[PBEsol] Ca2ZrSnO6 [R3m]: heat of formation = -2.77 eV/atom
[HSE06@PBE] Sb8Se6Te5S, sheet, +2% biaxial strain in its plane (remark: doubtful): electron affinity = 3.93 eV
[HSE06@PBE] AlB3N2P2 [P3m1, #156]: computed lowest direct bandgap = 1.880 eV
[LDA] SiGe [P3m1, #156], +3.6% biaxial strain in the (0001) plane (remark: without LO-TO splitting): highest phonon wavenumber at q = 0 (without LO–TO splitting) = 446 cm-1; vs observed: Si0.5Ge0.5 (diamond-type random alloy, Fd-3m): highest zone-centre phonon 490 cm⁻¹ (film, 300 K, Raman scattering)
[PBE] WMoAl10 [P312, #149], at 8 GPa: mean density of states in a window of roughly ±0.4 eV centred on EF = 0.171 states/eV per atom
[PBEsol] CuGeSTe [R3m, #160]: volumetric mass density = 6.487 g cm⁻³, average nearest-neighbor distance = 2.577 Å, cell parameter a = 3.753 Å, c = 18.62 Å, Cu-site bond length averaged over the 3 nearest neighbours = 2.431 Å
[SevenNet-l3i5 (machine-learned potential)] Cd2SSe [P3m1, #156], at 1 GPa: volume per atom = 27.5 Å³ per atom
[PBEsol] GaP, isolated sheet: average nearest-neighbor distance = 2.452 Å, vertical distance between the top and bottom atoms = 2.973 Å, cell parameter a = 3.901 Å, Ga-site bond length averaged over the 4 nearest neighbours = 2.452 Å
[HSE06] Mo3CrN4 [C2/m, #12]: largest local spin magnetic moment μ_spin = 2.255 Bohr magnetons
[PBEsol] PtSSe, isolated sheet: cell parameter a = 3.616 Å, average nearest-neighbor distance = 2.428 Å, vertical distance between the top and bottom atoms = 2.524 Å
[r2SCAN] chalcopyrite AgGaSe2: volume per atom = 24.9 Å³ per atom; vs observed: volume 24.26 Å³/atom (diffraction)
[PBEsol] antiperovskite ZnCNi3, on the lattice of MgCNi3: average nearest-neighbor distance = 2.043 Å, Zn-site bond length averaged over the 12 nearest neighbours = 2.668 Å